Within PBEsol, Pb₃S₂Se in Immm, #71 (under uniaxial strain of -0.75% in the [100] direction) is found to have a volume of 26.5 Å³ per atom.
TaVC in P-3m1 was studied in MACE-MPA-0 (machine-learned potential), where its volume equals 12.5 Å³ per atom.
WSSe in R3m, #160 (at the lattice parameters of ReSSe) was studied in r2SCAN, where its calculated band gap equals 1.05 eV. In the lab, WSSe (R3m) shows an optical gap of 1.84 eV (film, 1 layer, photoluminescence band centre).
Within HSE06@PBE, Al₂GaIn₃P₆ in P3m1, #156 is found to have a calculated smallest direct gap of 1.618 eV.
β-tin (-3% (001) biaxial strain) was studied in CHGNet 0.3.0 (machine-learned potential), where its volume equals 29.7 Å³ per atom. Experiment gives unstrained Sn (I41/amd) a volume of 27.05 Å³/atom (diffraction).
Within r2SCAN+rVV10, CaRuO3 in I4/mcm (remark: doubtful: it includes the strain energy of another functional's geometry) is found to have an energy of formation of -2.10 eV per atom.
Within PBE, InAuAg₂ in Fm3̄m, #225 is found to have a lowest optical phonon at the zone centre (negative if imaginary) of 82.12 cm⁻¹.
Within GW (G₀W₀@PBE), Al₅YN₆ in P3̄m1, #164 (under 4 GPa pressure) is found to have a calculated band gap of 1.11 eV.
tungsten diphosphide (WP₂) in C2/m, #12 (under uniaxial strain of +1.6% in the [010] direction) was studied in SCAN, where its density of states within about 0.2 eV of the Fermi level equals 0.258 states/eV per atom.
Zn2SeTe in R3m was studied in MACE-MPA-0 (machine-learned potential), where its volume equals 26.7 Å³ per atom.
Within WC, spinel silicon nitride is found to have an energy relative to the P63/m structure of 31.22 meV/atom.
Al2PAs in R3m was studied in LDA, where its mean electron mass equals 0.32 electron masses.
TaTe4 in P4/mcc was studied in PBEsol, where its volume equals 28.7 Å³ per atom. In the lab, TaTe4 (P4cc) shows a volume of 28.89 Å³/atom (diffraction).
Within PET-OMat-S (machine-learned potential), Sn₃Ag₁₂Sb in Pmm2, #25 ([100] axis strained by +1.5%, remaining dimensions unchanged) is found to have an energy relative to the unstrained cell of 1.311 meV/atom and a uniaxial stress, positive in tension of 1.385 GPa.
ordered Hf₀.₅Ti₀.₅TaO₄ in Cmmm, #65 was studied in PBE, where its net moment equals 0.12 μB per atom.
Within PBE, GaNi₄V in P6₃mc, #186 is found to have an energy of formation of -0.10 eV per atom.
layered LiCoO2 in R-3m (+4.5% uniaxial strain along [0001], other dimensions held) was studied in PBEsol, where its lowest optical phonon at the zone centre (negative if imaginary) equals 193.4 cm⁻¹.
Within r2SCAN+rVV10, Sc2Ge2Se2S3 in P3m1 (-1% biaxial strain in the (0001) plane) is found to have a calculated band gap of 1.05 eV.
Within PBEsol, ordered Ga₂Sb₀.₅P₁.₅As in Cm, #8 (+1% (001) biaxial strain) is found to have a lattice constant a of 12.87 Å, a lattice constant b of 3.988 Å, a lattice constant c of 10.31 Å, a density of 4.656 g/cm³, a mean distance to the nearest neighbour of 2.415 Å and a shortest distance from Ga to its first shell of neighbours of 2.357 Å.
ordered Si₂.₅Ge₀.₅P₄ in Pm, #6 was studied in PBE, where its lowest optical phonon at the zone centre (negative if imaginary) equals -151.7 cm⁻¹.
HgCd₅S₃Se₃ in P3m1, #156 was studied in PBE+rVV10L, where its calculated band gap equals 0.19 eV.
Within HSE06@PBE, SnZrBa₂O₆ in Fm3̄m, #225 (under 6 GPa pressure) is found to have a calculated band gap of 6.55 eV. In experiments on BaZr0.5Sn0.5O3 (alloy, Pm-3m) at ambient pressure, the band gap is 4.2 eV (UV-vis diffuse reflectance at room temperature).
ordered Na₀.₅Li₀.₅NbO₃ in R3, #146 was studied in PBE, where its calculated smallest direct gap equals 4.026 eV.
Within LDA, AlGaIn₄As₆ in P3m1, #156 (+1.6% (0001) biaxial strain) is found to have a volume of 26.3 Å³ per atom.